## Mg₃AuCu₂ (space group P3̄m1, #164)
AM05 results
volume: 15.8 A^3/atom

## Ba₂BiTaO₆ (space group C2/m, #12), +2% uniaxial strain along [001]
r²SCAN results
calculated band gap: 2.72 eV
lab value: Ba2BiTaO6 (R-3): band gap 3.2 eV (film, 40 nm, optical absorption)

## K₂EuCdBiSb (space group I2₁2₁2₁, #24)
SevenNet-l3i5 (machine-learned potential) results
remark: without LO-TO splitting
highest phonon wavenumber at q = 0 (without LO–TO splitting): 129 cm^-1

## GeSb₄Se₇ (space group P3̄m1, #164)
r²SCAN+rVV10 results
remark: without LO-TO splitting
highest phonon wavenumber at q = 0 (without LO–TO splitting): 212 cm^-1

## Al₃AsSb₂ (space group P3m1, #156)
r²SCAN results
hole effective mass mh* harmonically averaged over directions: 0.219 mₑ
Voigt–Reuss–Hill shear modulus: 35.33 GPa
Young's modulus (Voigt–Reuss–Hill average): 88.73 GPa
stiffness matrix element C11: 112.5 GPa
stiffness matrix element C12: 36.25 GPa

## Ba₃STe₂ (space group P3̄m1, #164)
AM05 results
calculated direct band gap: 1.892 eV

## BaAu (space group P63/mmc)
PBEsol results
remark: without LO-TO splitting
highest phonon wavenumber at q = 0 (without LO–TO splitting): 144 cm^-1

## Ca₂AgAlTe₄ (space group I4̄2m, #121)
LDA results
enthalpy of formation: -0.77 eV atom⁻¹

## Au4Si (space group I-42m), -4.5% uniaxial strain along [110], other dimensions held
optB88-vdW results
calculated band gap: 0.00 eV

## ZrNbB₄ (space group Pmma, #51), 2 + 2 superlattice
HISS+SOC results
DOS near EF (about ±0.4 eV): 0.225 states/eV per atom

## CdHgZn₂S₄ (space group R3m, #160)
LDA results
volume: 21.4 A^3/atom

## TiNb₂RuN₂ (space group Imm2, #44)
MS-PBEl results
DOS near EF (about ±0.2 eV): 0.462 states/eV per atom